Within PBEsol, Cs₂CdPbF₆ [No. 225] (1 + 1 superlattice) is found to have a hole mass (harmonic mean over directions) of 0.838 m_e.

calcite-type AlBO₃ was studied in PBE, where its hole mass (harmonic mean over directions) equals 1.284 m_e.

WS₂ [No. 194] was studied in PBEsol, where its hole mass (harmonic mean over directions) equals 0.632 m_e. In experiments on WS2 (single-layer 2H, P63/mmc), the hole mass is 0.45 m_e (monolayer, doped, 85 K, ARPES).

Within PBE, MgGeAs₂ [No. 122] is found to have a hole mass (harmonic mean over directions) of 0.104 m_e.

Within WC, Ti2PdPtGeSi [P-4m2] (2 + 2 superlattice) is found to have a hole mass (harmonic mean over directions) of 0.791 m_e.

Within PBEsol, LaYBr₃Cl₃ [No. 174] (1 + 1 superlattice) is found to have a hole mass (harmonic mean over directions) of 0.897 m_e.

Within r²SCAN+D3(BJ), ZrCl₄ [No. 13] (remark: doubtful) is found to have a hole mass (harmonic mean over directions) of 1.812 m_e.

Within r²SCAN, CuGaSeS [I212121] (1 + 1 superlattice) is found to have a hole mass (harmonic mean over directions) of 0.295 m_e.

Within PBE, ordered Sc₀.₅In₀.₅N [No. 156] (1 + 1 superlattice) (remark: doubtful) is found to have a hole mass (harmonic mean over directions) of 0.575 m_e.

Within revPBE, SiSe₂ [No. 122] (remark: doubtful) is found to have a hole mass (harmonic mean over directions) of 0.882 m_e.

ordered Cs₀.₅Rb₀.₅Br [No. 123] (2 + 2 superlattice) was studied in r²SCAN (remark: doubtful), where its hole mass (harmonic mean over directions) equals 1.478 m_e.

HgZnSSe [No. 156] was studied in r²SCAN, where its hole mass (harmonic mean over directions) equals 0.205 m_e.

Within PBE, HfSnO₄ [No. 14] is found to have a hole mass (harmonic mean over directions) of 1.775 m_e.

Within PBE, GaBIn2P4 [P-4m2] (3 + 3 superlattice) is found to have a hole mass (harmonic mean over directions) of 0.171 m_e.

Within PBE+D3(BJ), MgCdZn2S3Te [Pmm2] (1 + 1 superlattice) is found to have a hole mass (harmonic mean over directions) of 0.524 m_e.

Th₂N₂BrCl [No. 99] (1 + 1 superlattice) was studied in optB88-vdW (remark: doubtful), where its hole mass (harmonic mean over directions) equals 1.173 m_e.